First-principles data

[rVV10] Ga₄S₃Te₃ [C2/m]: volume per atom = 25 Å3/atom
[rev-vdW-DF2] Hg₂CrO₄ (mercury chromium oxide) [C2/c]: volume per atom = 17 Å3/atom
[PBEsol] Pd-Ag-Bi compound Pd₂AgBi [Fm3̄m]: elastic modulus C44 = 52.61 GPa, Poisson's ratio (Voigt–Reuss–Hill average) = 0.412
[PBE] WMoO₆ (tungsten molybdenum oxide), nanosheet, +4.5% biaxial strain in its plane: mean distance to the closest neighbouring atom = 1.784 Å, vertical height h between the lowest and highest atoms = 6.098 Å, shortest bond length from O to its first coordination sphere = 1.673 Å
[PBEsol] PbO [P42/mmc] (remark: doubtful): formation energy from the elements = -0.8 eV atom⁻¹ [expt.: PbO (litharge (red), P4/nmm): formation enthalpy -219 kJ/mol (298.15 K)]
[rigid-ion Morse (force field)] Ba₂ZrTiO₆ (barium zirconium titanium oxide) [P4mm] (remark: doubtful): volume per atom = 14 Å3/atom
[rVV10] TeMoO₆ [Pm]: volume per atom = 12 Å3/atom
[HSE06@PBE] CdS [P63mc], on the lattice of CdSe: calculated direct gap Eg,dir = 1.688 eV [expt.: unstrained CdS (wurtzite, P63mc): band gap 2.5 eV (bulk)]
[HSE06@PBE] Ca₂NI [R3̄m]: calculated direct gap Eg,dir = 3.590 eV
[r2SCAN+rVV10] TaMo₃S₅Te₃ [Pm], -3.6% biaxial strain in the (001) plane: near-Fermi-level density of states (DOS, window half-width ≈ 0.4 eV) = 0.252 states/eV per atom
[PBEsol] InTe (indium telluride) [Fm3̄m], at 1 GPa (remark: without LO-TO splitting): highest Γ-point phonon frequency = 96 cm⁻¹
[PBEsol] ZrTiS₄ (zirconium titanium sulfide) [P4̄m2]: ρ = 3.933 g/cm3, mean distance to the closest neighbouring atom = 2.472 Å, lattice constant a = 4.271 Å, c = 6.188 Å, average of the 2 shortest interatomic distances from the S site = 2.472 Å
[rSCAN] InBN₂ [R3m]: conduction-band effective mass = 0.17 m0
[PBE] GaAl₂N₃ (gallium aluminum nitride) [Cm], +2.4% biaxial strain in the (001) plane: longest Ga bond length in the first coordination shell = 2.005 Å, strain perpendicular to the (001) plane = -1.665 %
[HSE06@PBE] Mo₂SSe₃, nanosheet, +0.75% biaxial strain in its plane (remark: doubtful): IP = 5.4 eV
[PBEsol] Ca₂ZrRuO₆ (calcium zirconium ruthenium oxide) [P4/mmm]: magnetization M = 0.2 μ_B/atom
[PBEsol] TiCo₆Ge₆ (titanium cobalt germanide) [P6/mmm], -3.6% biaxial strain in the (11-20) plane: volume per atom = 12 Å3/atom
[SevenNet-l3i5 (machine-learned potential)] CaTi₂ZrO₆ (calcium titanium zirconium oxide) [Fm3̄m] (remark: without LO-TO splitting): highest Γ-point phonon frequency = 834 cm⁻¹
[PBE] CdZn₅O₆ (cadmium zinc oxide) [P3m1], -1% biaxial strain in the (0001) plane: volume per atom = 13 Å3/atom
[SevenNet-0 (machine-learned potential)] NbCr₂Ta₃C₆ (niobium chromium tantalum carbide) [P3]: elastic modulus C44 = 55.87 GPa, Poisson's ratio (Voigt–Reuss–Hill average) = 0.390, polycrystalline longitudinal elastic wave velocity vl = 5.402 km/s, transverse acoustic velocity vT in polycrystalline form = 2.297 km/s, Debye characteristic temperature from elastic data = 344.0 K
[LDA] WTa₂Ge₂Si₄ [C2]: near-Fermi-level density of states (DOS, window half-width ≈ 0.2 eV) = 0.311 states/eV per atom
[PBE] MnCoNi6 [P4/mmm], -1.5% uniaxial strain along [001]: volume per atom = 11 Å3/atom
[MACE-MPA-0 (machine-learned potential)] Cd-Bi compound Cd₂Bi [Fmmm] (remark: doubtful: it relaxed to a cell whose proportions differ from the given one's by over 8%): energy relative to the P6/mmm phase = -18.84 meV per atom
[PET-MAD-S 1.6 (machine-learned potential)] scheelite-type YVO₄: volume per atom = 12 Å3/atom [expt.: YVO4 (I41/amd): volume 13.28 Å³/atom (diffraction)]